DFT results

Measurements on GeS0.5Se0.5 (alloy, Pnma) find an ionisation energy of 5.6 eV (XPS).
Task: estimate the PBEsol result for a sheet of orthorhombic ordered GeS0.5Se0.5 (space group #26) (1 layer).
Answer: valence band maximum below the vacuum level 4.68 eV

Task: estimate the PBEsol result for the (110) surface of In2Si2O7 (space group C2/m) (5.2 Å film).
Answer: valence band maximum below the vacuum level 7.30 eV

Task: estimate the PBE result for the (001) facet of monoclinic Ni3Ga2Sn2 (space group #12) (14.7 Å film).
Answer: mean nearest-neighbour distance 2.464 angstrom, slab thickness between the outermost nuclei 12.54 angstrom and smallest interatomic separation 2.405 angstrom

Task: estimate the HSE06 result for TiMnIr2Br12 (space group C2).
Answer: maximum atom-resolved spin moment 4.523 Bohr magnetons

Task: estimate the PBEsol result for the (11-20) facet of trigonal NbWC (space group #156) (4.6 Å film).
Answer: electronic density of states near the Fermi level (within about 0.2 eV) 0.910 states/eV per atom

Task: estimate the r2SCAN+rVV10 result for L12 Pd3Au.
Answer: bulk elastic modulus 189 GPa

Q: What does PBE give for the (010) facet of orthorhombic TiVO4 (space group #65) (6.6 Å film)?
A: The E_surf is 0.16 J/m^2.

In experiments on LiH (Fm-3m), the formation enthalpy is -21.34 kcal/mol (298 K, reaction calorimetry with water).
Q: What does rSCAN give for LiH (space group Fm-3m) (remark: doubtful: it includes the strain energy of another functional's geometry)?
A: The ΔHf is -0.47 eV/atom.

Q: What does r2SCAN give for the (110) facet of cubic C (space group #227) (5.0 Å film, hydrogen-capped)?
A: The slab thickness between the outermost non-H nuclei is 3.730 angstrom and the shortest distance between non-H atoms is 1.522 angstrom.

Q: What does SevenNet-0 (machine-learned potential) give for trigonal NiPd (space group #164)?
A: The mean atomic volume is 13.3 Å³ per atom.

Task: estimate the vdW-DF-cx result for the point defect Bi_{Sb} (site 2 of 2) in a sheet of GeSb2Se4 (1 in 8) (remark: doubtful).
Answer: EA 5.71 eV

Q: What does PBEsol give for the neutral point defect V_{Ca} in tetragonal ordered RbCaAs0.5Sb0.5 (space group #99) (under +1.5% of biaxial strain in the (001) plane, 24-atom cell)?
A: The maximum atom-resolved spin moment is 0.165 Bohr magnetons.

Q: What does PBEsol give for rhombohedral ordered In0.8Ga0.2P0.2As0.8 (space group #160)?
A: The GH is 28.45 GPa, the modulus of elasticity (Hill average) is 73.60 GPa, the single-crystal elastic constant C11 is 101.5 GPa, the single-crystal elastic constant C12 is 41.60 GPa, the single-crystal elastic constant C13 is 33.60 GPa and the single-crystal elastic constant C33 is 114.8 GPa.

Task: estimate the SCAN result for trigonal ordered W0.5Mo0.5Se1.5Te0.5 (space group #156).
Answer: calculated largest energy gap near the Fermi level 0.720 eV and calculated ε(lowest unoccupied) − ε(highest occupied) 0.720 eV

Q: What does BLYP+D3(BJ) give for the neutral point defect V_{O} (site 3 of 4) in monoclinic Ga2Al2SnO8 (space group #12) (39-atom cell, from the pure elements) (remark: doubtful: it includes the strain energy of another functional's geometry)?
A: The E_f is 6.06 eV.

Task: estimate the LDA result for cubic CsTlSnCl6 (space group #216).
Answer: mean atomic volume 25.4 Å³ per atom